VLi$_5$O$_4$F (Cm, No. 8) / r2SCAN / max. atomic spin moment m$_s$: 0.930 Bohr magnetons
TiZr$_2$C$_3$ (P$\bar{3}$m1, No. 164) / PBE / E$_{form}$: -0.88 eV atom⁻¹
NbPt3S6Se2 (P2/m), -1% biaxial strain in the (100) plane / PBE+D3(BJ) / longest Nb–X distance (X = first-shell neighbor): 2.482 angstrom / relative change in the (100) interplanar spacing: 1.322 %
CdKI$_3$ (Pm$\bar{3}$m, No. 221), at 4 GPa / PBEsol / average volume per atom: 35.5 A^3/atom
ZrHfCo$_4$Si$_4$ (P4/mmm, No. 123), +2.4% uniaxial strain along [110] / r2SCAN / density of electronic states g(E) within roughly 0.2 eV on either side of the Fermi level: 0.514 states/eV per atom / elastic strain energy: 7.215 meV atom⁻¹ / axial stress under uniaxial loading (tensile positive): 7.060 GPa
HfV3O8 (P-4m2) / PBEsol / mass per unit volume: 6.613 g/cm3 / mean nearest-neighbor separation: 1.912 angstrom / lattice constant a: 3.369 angstrom / cell length c: 10.16 angstrom
HfSrO$_3$ (R3m, No. 160) / PBEsol (remark: doubtful) / shortest center-to-vertex distance in the Sr coordination polyhedron: 2.723 angstrom / longest Sr–X distance (X = first-shell neighbor): 3.100 angstrom
MoNb (Pm$\bar{3}$m, No. 221) / PET-OMat-S (machine-learned potential) / longitudinal sound velocity v$_l$ (polycrystalline): 5.551 km/s / transverse acoustic velocity v$_T$ in polycrystalline form: 2.454 km/s / Θ$_D$ (elastic): 321.1 K; vs experiment: Nb0.5Mo0.5 (alloy, bcc, Im-3m): Debye temperature 380 K (calorimetric)
ZrTe$_2$ (P$\bar{3}$m1, No. 164), -0.75% biaxial strain in the (0001) plane / PBE+D3(BJ) / average volume per atom: 28.0 A^3/atom
LaNi4Cu (P-6m2), +1.5% uniaxial strain along [0001] / LDA / density of electronic states g(E) within roughly 0.2 eV on either side of the Fermi level: 0.993 states/eV per atom / max. atomic spin moment m$_s$: 0.000 Bohr magnetons
Au2PdIn3Sn6 (Cm), +1.5% biaxial strain in the (100) plane, other dimensions held / PBEsol / density of electronic states g(E) within roughly 0.4 eV on either side of the Fermi level: 0.438 states/eV per atom / elastic strain energy: 4.385 meV atom⁻¹ / average in-plane stress (tensile positive): 1.820 GPa
C15 Zn$_2$Zr (Fd$\bar{3}$m, No. 227) / r2SCAN / lattice constant a: 7.345 angstrom / mass per unit volume: 7.442 g/cm3 / mean nearest-neighbor separation: 2.746 angstrom / shortest center-to-vertex distance in the Zn coordination polyhedron: 2.597 angstrom / longest Zn–X distance (X = first-shell neighbor): 2.597 angstrom; vs experiment: a = 7.397 Å (diffraction), density 7.16 g/cm³ (cubic)
LiBr (I4/mmm, No. 139), on the lattice of LiCl / HSE06@PBE / computed E$_{gap}$: 6.08 eV; vs experiment: unstrained LiBr (rock salt, Fm-3m): band gap 7.6 eV (mostly low-temperature values)
Mo$_3$TaS$_5$Se$_3$ (P3m1, No. 156), +3% biaxial strain in the (0001) plane, other dimensions held / HSE06 / computed E$_{gap}$: 0.00 eV
Al$_2$AsSb (R3m, No. 160) / LDA / bulk modulus B$_0$: 63 GPa
CuPt$_5$Mn$_6$ (Pmmm, No. 47), -2.4% biaxial strain in the (010) plane, other dimensions held / PBE / mean nearest-neighbor separation: 2.643 angstrom / shortest center-to-vertex distance in the Pt coordination polyhedron: 2.635 angstrom / longest Pt–X distance (X = first-shell neighbor): 2.947 angstrom